First-principles data

SevenNet-0 (machine-learned potential) predicts that TiNiGe2Si2 (space group F222) has a cell volume per atom of 14.5 Å³ per atom. PBE gives tetragonal KFe2As2 (space group I4/mmm) a cell volume per atom of 19.9 Å³ per atom. PBEsol gives orthorhombic HgB2CGe (space group Pmn21) a cell volume per atom of 14.5 Å³ per atom. PBE gives cubic CsKSnCl6 (space group F-43m) a cell volume per atom of 32.3 Å³ per atom. r2SCAN predicts that monoclinic YScAl4N6 (space group Cm) (+0.75% biaxial strain in the (001) plane) has a cell volume per atom of 10.1 Å³ per atom. revPBE predicts that orthorhombic Au3Ag3Sn2 (space group Pmm2) (at 2.5 GPa) has a cell volume per atom of 20.1 Å³ per atom. EAM (force field) predicts that monoclinic AgCuAl2 (space group P2/m) (-1.2% biaxial strain in the (001) plane) (remark: doubtful: it relaxed to a cell whose proportions differ from the given one's by over 8%) has a cell volume per atom of 15.4 Å³ per atom. vdW-DF-cx predicts that orthorhombic WMoN2 (space group Pmm2) has a cell volume per atom of 10.1 Å³ per atom. In the lab, Ti3Ga (P63/mmc) shows a volume of 16.54 Å³/atom (diffraction). PBEsol predicts that α2-Ti3Ga has a cell volume per atom of 15.7 Å³ per atom. PBE predicts that InGa2Sb3 (space group Cm) has a cell volume per atom of 32.1 Å³ per atom. When SiO2 (Fd-3m) is measured, the volume is 15.04 Å³/atom (diffraction). BKS (force field) predicts that SiO2 (space group Fd-3m) has a cell volume per atom of 16.9 Å³ per atom. MACE-MPA-0 (machine-learned potential) predicts that trigonal CdZnTe2 (space group P3m1) (-3% uniaxial strain along [11-20]) has a cell volume per atom of 32.8 Å³ per atom. LDA predicts that orthorhombic PbCd2SeTe2 (space group Imm2) (at 6 GPa) has a cell volume per atom of 31.2 Å³ per atom. PBE+D3(BJ) gives rhombohedral CdHgS2 (space group R3m) a cell volume per atom of 25.5 Å³ per atom. PBE predicts that Ba2Pd4PGe3 (space group P4mm) has a cell volume per atom of 21.3 Å³ per atom. Measurements on NaCl (Fm-3m) at ambient pressure find a volume of 22.42 Å³/atom (295 K, diffraction). PBE predicts that NaCl (at 3 GPa) has a cell volume per atom of 21.0 Å³ per atom.